Within r2SCAN+rVV10, Sr2RuC18H18Cl6 (P-3) is found to have a net magnetization of 0.00 Bohr magnetons per atom.
Zn4BeO5 (Imm2) was studied in r2SCAN meta-GGA, where its net magnetization equals 0.00 Bohr magnetons per atom.
Mo5C2 (C2/c) was studied in r2SCAN meta-GGA, where its net magnetization equals 0.00 Bohr magnetons per atom.
CaGe3Se4 (R3m) was studied in B3LYP, where its net magnetization equals 0.00 Bohr magnetons per atom.
Within r2SCAN meta-GGA, Be2PCl (I-42d) is found to have a net magnetization of 0.00 Bohr magnetons per atom.
Within r2SCAN meta-GGA, LuTa2N2 (R-3m) is found to have a net magnetization of 0.00 Bohr magnetons per atom.
Sb2Se2S (Pnma) was studied in r2SCAN+rVV10, where its net magnetization equals 0.00 Bohr magnetons per atom.
HfTiO4 (P-1) was studied in r2SCANh, where its net magnetization equals 0.00 Bohr magnetons per atom.
MgNi2O4 (P4_122) was studied in r2SCAN+U, where its net magnetization equals 0.29 Bohr magnetons per atom.
Within r2SCAN meta-GGA, Nb5SiBi2 (I4/mcm) is found to have a net magnetization of 0.00 Bohr magnetons per atom.
Mo3Sb (Pm-3n) was studied in r2SCAN+rVV10, where its net magnetization equals 0.00 Bohr magnetons per atom.
CdIn2Sn (P4/mmm) was studied in r2SCAN+rVV10, where its net magnetization equals 0.00 Bohr magnetons per atom.
Within r2SCAN meta-GGA, Na2NiBeGa4As3 (P6_3/mmc) is found to have a net magnetization of 0.00 Bohr magnetons per atom.
Within r2SCAN+rVV10, TlCu3In6GeSe13 (R3) is found to have a net magnetization of 0.00 Bohr magnetons per atom.
Sc2HfTaRu4 (P4/mmm) was studied in DFT (PBEsol), where its net magnetization equals 0.00 Bohr magnetons per atom.
Within r2SCANh, MoNO2F5 (P1) is found to have a net magnetization of 0.00 Bohr magnetons per atom.
Within HSE06 hybrid DFT, Ba8HfTi7O24 (I4mm) is found to have a net magnetization of 0.00 Bohr magnetons per atom.
Within r2SCAN meta-GGA, Nb3Si2B2 (Immm) is found to have a net magnetization of 0.00 Bohr magnetons per atom.
In4AsSe (P-3m1) was studied in r2SCAN meta-GGA, where its net magnetization equals 0.00 Bohr magnetons per atom.
YAgO2 (I4_1/amd) was studied in r2SCAN meta-GGA, where its net magnetization equals 0.00 Bohr magnetons per atom.
Within r2SCAN meta-GGA, ScBeSi (P-6m2) is found to have a net magnetization of 0.00 Bohr magnetons per atom.
CrTc4Si3 (I4/mcm) was studied in r2SCAN meta-GGA, where its net magnetization equals 0.00 Bohr magnetons per atom.
Within vdW-DF-cx, Al4Si (I4/mmm) is found to have a net magnetization of 0.00 Bohr magnetons per atom.
CoAsTe (P2_13) was studied in r2SCAN meta-GGA, where its net magnetization equals 0.00 Bohr magnetons per atom.
Within rev-vdW-DF2, Ca7Bi3O2 (Cmmm) is found to have a net magnetization of 0.00 Bohr magnetons per atom.
Within r2SCAN+rVV10, LiSc2HfO2N2 (R-3m) is found to have a net magnetization of 0.00 Bohr magnetons per atom.
CaMnPH (P4/nmm) was studied in r2SCAN meta-GGA, where its net magnetization equals 0.00 Bohr magnetons per atom.
Cs2TlGaTe4 (I-42m) was studied in r2SCAN meta-GGA, where its net magnetization equals 0.00 Bohr magnetons per atom.
Within r2SCAN meta-GGA, ordered In0.5Al1.5O3 (Pna2_1) is found to have a net magnetization of 0.00 Bohr magnetons per atom.
BaIrO3 (C2/c) was studied in r2SCAN meta-GGA, where its net magnetization equals 0.20 Bohr magnetons per atom. As measured, BaIrO3 (9-layer polytype, C2/m) has a saturation moment per atom of 0.006 μB (5 K, magnetisation).
Within r2SCAN meta-GGA, ordered K0.5Li0.5O (P4/nmm) is found to have a net magnetization of 0.00 Bohr magnetons per atom.
Within HSE06 hybrid DFT, MgO is found to have a net magnetization of 0.00 Bohr magnetons per atom.